Calculated properties

| Formula | Symmetry | System | Functional | Remark | Calculated lowest direct bandgap [eV] | observed |
|---|---|---|---|---|---|---|
| Sr2PbSnO6 | Fm-3m | on the lattice of Sr2TiSnO6 | hybrid DFT (HSE06) | - | 2.629 | - |
| ordered Si<sub>0.5</sub>Ge<sub>0.5</sub> | R-3m | - | hybrid DFT (HSE06) | - | 1.625 | - |
| InGaAl2O6 | P-3m1 | - | PBE0@PBE | - | 5.202 | - |
| zabuyelite (lithium carbonate) | C2/c | -2.25% biaxial (100) strain at constant perpendicular cell length | HSE06@PBE | - | 7.418 | unstrained Li2CO3 (C2/c): optical gap = 7.5 eV (roughly, between 7.1 and 7.6 eV by the onset's assumed shape, at 295 K, by reflection electron energy loss spectroscopy) |
| Cd2ZrTiO6 | R3 | - | PBE0 | - | 4.744 | - |
| cadmium zinc sulfide (CdZn<sub>2</sub>S<sub>3</sub>) | P3m1 | +1.6% biaxial (0001) strain at constant perpendicular cell length | mBJ | - | 2.998 | - |
| ordered Mg<sub>0.375</sub>Cd<sub>0.625</sub>O | Pm | - | DFT (PBEsol) | - | 0.542 | - |
| Tl2BiSbS4 | C2/m | +1.5% shear strain between [100] and [010] | hybrid DFT (HSE06) | - | 0.412 | - |
| gamma-CuI | F-43m | - | PBE+D3 | - | 1.560 | band gap = 3.1 eV (zincblende) |
| h-boron nitride | P6<sub>3</sub>/mmc | (0001) biaxial strain, ε = +2% | rev-vdW-DF2 | - | 3.367 | BN (hexagonal (layered), P63/mmc): smallest direct gap = 6.42 eV (film, 300 K, photocurrent excitation spectroscopy) |
| gray selenium (Se) | - | (0001) biaxial strain, ε = -1.6% | PBEsol+D3 | doubtful: the gap is so narrow that the bands may be crossed or inverted | 0.060 | unstrained Se (P3221): smallest direct gap = 1.95 eV (at an unstated temperature) |
| Zn2SSe | P-4m2 | -0.5% uniaxial strain along [100] | HSE06@PBE | - | 2.724 | - |
| ordered Ga<sub>0.5</sub>Al<sub>0.5</sub>P<sub>0.75</sub>As<sub>0.25</sub> | Cm | [001] axis strained by +1.5%, remaining dimensions unchanged | HSE06@PBE | - | 1.825 | - |
| ordered Li<sub>0.25</sub>Na<sub>1.75</sub>O | C2/m | at the lattice parameters of LiAg<sub>7</sub>O<sub>4</sub> | PBE+D4 | - | 0.981 | - |
| cubic SrTiO3 | Pm-3m | at 3 GPa | DFT (PBE) | - | 2.197 | SrTiO3 (Pm-3m) at ambient pressure: smallest direct gap = 3.85 eV (spectroscopic ellipsometry at room temperature) |
| GaAlSb2 | Cm | +2.4% uniaxial strain along [100] | SCAN | - | 0.656 | - |
| ZrSSe | P-3m1 | - | HSE06@PBE | - | 2.200 | - |
| ordered Sc<sub>0.5</sub>Ga<sub>0.5</sub>N | C2/m | - | DFT (PBE) | - | 1.901 | - |
| ordered InTe<sub>0.5</sub>Se<sub>0.5</sub> | - | two-dimensional crystal, ε<sub>biax</sub> = +3% in plane | hybrid DFT (HSE06) | - | 1.778 | - |
| Al<sub>3</sub>Tl<sub>3</sub>P<sub>3</sub>SbAs<sub>2</sub> | P31m | at 8 gigapascals | B3LYP | - | 1.565 | - |
| CaSrHfZrO6 | F-43m | - | HSE06@PBE | - | 5.402 | - |
| ordered GeS<sub>0.25</sub>Te<sub>0.75</sub> | Pm | +2.25% biaxial (001) strain at constant perpendicular cell length | GLLB-SC | - | 0.848 | - |
| Li<sub>2</sub>H<sub>2</sub>SeO<sub>5</sub> | P2<sub>1</sub> | - | DFT (PBEsol) | - | 4.163 | - |
| aktashite (Hg<sub>3</sub>Cu<sub>6</sub>As<sub>4</sub>S<sub>12</sub>) | - | [0001] axis strained by +3%, remaining dimensions unchanged | r²SCAN0 | - | 2.034 | - |
| yttrium gallium nitride (Y<sub>2</sub>Ga<sub>3</sub>N<sub>5</sub>) | I4/mmm | at the lattice parameters of Y<sub>2</sub>Sc<sub>3</sub>N<sub>5</sub> | DFT (PBE) | - | 0.390 | - |
| cubic cadmium selenide | F-43m | at the lattice parameters of HgSe | PBE+U | - | 0.400 | unstrained CdSe (sphalerite, F-43m): band gap = 1.7 eV (300 K, direct) |
| tin cadmium oxide (Sn<sub>5</sub>Cd<sub>3</sub>O<sub>8</sub>) | Cm | - | DFT-LDA | - | 0.609 | - |
| hafnium platinum silicide (HfPtSi) | F-43m | at 16 gigapascals | GW (G₀W₀@PBEsol) | - | 2.776 | - |
| potassium lanthanum tin oxide (KLaSn<sub>2</sub>O<sub>6</sub>) | P4/mmm | - | DFT-LDA | - | 1.980 | - |
| sodium sulphide (Na<sub>2</sub>S) | P6<sub>3</sub>/mmc | at 4 gigapascals | HSE06@PBE | - | 3.034 | - |
| InHF<sub>2</sub> | P4/mmm | (001) biaxial strain, ε = +1.5% | DFT (r2SCAN) | - | 2.680 | - |
| Sn<sub>2</sub>TiS<sub>3</sub>Se<sub>3</sub> | P3m1 | (0001) biaxial strain, ε = -1.5% | hybrid DFT (HSE06) | - | 0.981 | - |